r²SCAN run on MoRh3Pt4 (space group I4/mmm) finished: reflectance at 589 nm = 72.84 %, refractive index at 589 nm = 2.967, extinction coefficient at 589 nm = 5.289, refractive index at 193 nm = 0.983, extinction coefficient at 193 nm = 1.900
r²SCAN run on beryllium arsenide BeAs2 (space group C2/c), at 4 GPa (remark: doubtful) finished: mean electron effective mass = 0.38 electron masses
r2SCAN+rVV10 run on SbS2 (space group C2/m) finished: calculated smallest direct gap = 1.226 eV
HISS run on Ni3InSnS2 (space group R-3m) finished: calculated band gap = 0.00 eV
PBEsol run on Gd4SnPTe2 (space group Imma), ordered C2/m structure with 46% unlike-atom pairs finished: volume = 27.6 Å³ per atom
r²SCAN run on WMoRuCu intermetallic (space group Pmm2), at 5 GPa finished: volume = 14.0 Å³ per atom
HSE06 run on USi2 (space group P6/mmm) (remark: doubtful: it relaxed to a cell whose proportions differ from the given one's by over 8%) finished: volume = 15.9 Å³ per atom [experiment: USi2 (I41/amd): volume 18.14 Å³/atom (diffraction)]
LDA run on Ba2MgSeO6 (space group Fm-3m) (remark: without LO-TO splitting) finished: highest zone-center phonon frequency = 677 cm⁻¹
r²SCAN run on Hf3Ni3Ge2Si (space group P-62m), on the lattice of Hf3Ti3Ge2Si finished: density of states within about 0.2 eV of the Fermi level = 0.360 states/eV per atom
r²SCAN run on CaRhO6Br (space group P312), (0001) plane strained biaxially by -2.4% finished: calculated smallest direct gap = 1.225 eV
GW (G₀W₀@r2SCAN) run on Cd2Zn3Se3Te2 (space group R3m), at 1.5 GPa finished: calculated smallest direct gap = 1.037 eV
PET-OMAD-S (machine-learned potential) run on lanthanum indium germanide La3In4Ge2 (space group C2/m), (001) plane strained biaxially by +3% finished: energy relative to the unstrained cell = 18.27 meV/atom, mean in-plane stress, positive in tension = 3.413 GPa
r²SCAN run on WRh3 (space group P63/mmc) finished: lattice constant a = 5.465 Å, lattice constant c = 4.342 Å, density = 14.57 g/cm³, mean distance to the nearest neighbour = 2.682 Å, shortest distance from W to another atom = 2.682 Å [experiment: a = 5.453, c = 4.35 Å (diffraction)]
r²SCAN run on Si3CGe2 (space group Imm2), at 6 GPa finished: volume = 16.1 Å³ per atom
r²SCAN run on calcium manganese phosphide CaMn2P2 (space group I4/mmm), spin-unpolarized finished: density of states within about 0.4 eV of the Fermi level = 0.940 states/eV per atom
PET-MAD-S 1.6 (machine-learned potential) run on Li4HF3 (space group Pm-3m) finished: formation energy = -2.51 eV per atom
PET-OMat-S+D3(BJ) (machine-learned potential) run on C16H8N2 (space group P-1), at 1 GPa finished: lowest optical phonon at the zone centre (negative if imaginary) = 66.77 cm⁻¹
HSE12 run on BaAsF (space group Cmcm) (remark: doubtful: the k-mesh, or the interpolation on it, may be too coarse) finished: density of states within about 0.2 eV of the Fermi level = 0.180 states/eV per atom
r²SCAN run on Pb7SSe4Te2 (space group R-3m) finished: mean electron effective mass = 0.17 electron masses
LDA run on Ta2SiSeTe (space group P3m1), uniaxial strain ∥ [1-100]: -1% finished: calculated band gap = 0.00 eV
r2SCAN+D3(BJ)-ATM run on iridium tin telluride IrSnTe4 (space group P2/m) finished: density of states within about 0.2 eV of the Fermi level = 0.333 states/eV per atom
r²SCAN run on NaCuIn2Se4 (space group Fmm2) finished: volume = 27.2 Å³ per atom
MS1 run on barium lanthanum tantalum oxide Ba2LaTaO6 (space group P21/c), shear strain of +6.75% between the [001] and [010] directions finished: calculated band gap = 3.86 eV
r²SCAN run on hafnium zirconium nitride HfZr4N5 (space group I4/mmm), under biaxial strain of +2.25% in the (110) plane, other dimensions fixed finished: mean distance to the nearest neighbour = 2.283 Å, shortest distance from Zr to its first shell of neighbours = 2.286 Å, longest distance from Zr to its first shell of neighbours = 2.375 Å